DFT results

We ran MACE-MPA-0 (machine-learned potential) on FePbGe (P42/mcm) and found that its V/N is 19 Å³ per atom. We ran PET-OMat-S (machine-learned potential) on AsB4BiSb2 (No. 38) (under biaxial strain of -1.6% in the (001) plane) and found that its V/N is 18 Å³ per atom. We ran HSE06+D3 on C2N2Te2 (P212121) (at 1 GPa) and found that its V/N is 23 Å³ per atom. We ran r2SCAN+D3(BJ) on 1T-silicon ditelluride (+3% [11-20] uniaxial strain) and found that its V/N is 28 Å³ per atom. We ran MACE-MPA-0+D3(BJ) (machine-learned potential) on C2H18ZnN2O12S2 (No. 2) (at 1 GPa) and found that its V/N is 8 Å³ per atom. We ran SevenNet-l3i5 (machine-learned potential) on CoGe2V (No. 129) (under biaxial strain of -1% in the (001) plane) and found that its V/N is 14 Å³ per atom. We ran r2SCAN meta-GGA on sodium hexafluorozirconate (Na2ZrF6) (No. 162) and found that its V/N is 14 Å³ per atom. In experiments on Na2ZrF6 (P21/c), the volume is 13.34 Å³/atom (diffraction). We ran HSE06 hybrid DFT on F6RbRhSr (No. 216) and found that its V/N is 15 Å³ per atom. When RuSeTeTi6 (No. 174) is calculated with GGA-PBEsol, the V/N is 16 Å³ per atom. We ran MACE-MPA-0 (machine-learned potential) on Ba2CaO6Ta (No. 12) and found that its V/N is 16 Å³ per atom. When Ba3C (No. 67) is calculated with GGA-PBEsol, the V/N is 38 Å³ per atom. When WMoRu5Ir (Amm2) is calculated with r2SCAN meta-GGA, the V/N is 14 Å³ per atom. We ran r2SCAN meta-GGA on FeInLa2 (No. 123) (remark: doubtful: it relaxed to a cell whose proportions differ from the given one's by over 8%) and found that its V/N is 28 Å³ per atom. We ran r2SCAN meta-GGA on rock-salt SnTe (Fm-3m) (-2.4% uniaxial strain along [001]) and found that its V/N is 32 Å³ per atom. Experiment gives unstrained SnTe (Fm-3m) a volume of 31.45 Å³/atom (diffraction). We ran PET-MAD-S 1.6+D3(BJ) (machine-learned potential) on CIN (No. 129) and found that its V/N is 27 Å³ per atom. When Ta2CrRu (P4/mmm) is calculated with HSE06 hybrid DFT, the V/N is 15 Å³ per atom.